Formula  Symmetry  Case  measured  Method  Theoretical band-gap energy [eV]
Ga4PSb3  Cm  -  -  optB88-vdW  0.00
trigonal HfRe3S6Te2  P3m1  -  -  rVV10  0.00
MgGa2SiO6  I4/m  -  -  r2SCAN  1.10
Nb2VAu2  Fmmm  -  -  HSE06  0.00
GaAsO4  C2221  -  -  HSE06  5.44
cubic SrAl2O4  Fd-3m  -  SrAl2O4 (P21): band gap = 6.5 eV  r2SCAN+rVV10  3.95
wurtzite CdSe  -  -  band gap = 1.74 eV (hexagonal)  LDA  0.33
tetragonal MgCdSi2P4  I-4  +2.4% biaxial strain in the (001) plane, other dimensions held  -  HSE06  2.08
trigonal Ta4Zr2C3  P31m  -  -  HSE06  0.00
orthorhombic Cr3Fe3Ir2N2  Fmmm  -  -  HSE06  0.00
trigonal IrPt2Al2  P-3m1  at 20 GPa  -  sX-LDA  0.00
trigonal ZrSnSe3Te  P3m1  on the lattice of ZrTiSe3Te  -  HSE06  0.00
rhombohedral Ca2PtCu3  R-3m  -  -  LDA  0.00
tetragonal La2Ni3P4  P-4m2  -  -  OFR2  0.00
orthorhombic RePt5  Cmmm  -  -  PBEsol  0.00
Sc3CoCu2  P2/m  -  -  HSE06  0.00